First-principles data

Within PBEsol, anti-CdCl2-type dicesium oxide (at 2 GPa) is found to have a volume of 29 Å³/atom. As measured, Cs2O (R-3m) at ambient pressure has a volume of 33.10 Å³/atom (diffraction).
Cr2W3N5 in P-6m2, hexagonal was studied in PET-OMat-S (machine-learned potential), where its lowest optical phonon at the zone centre (negative if imaginary) equals 33.32 cm⁻¹.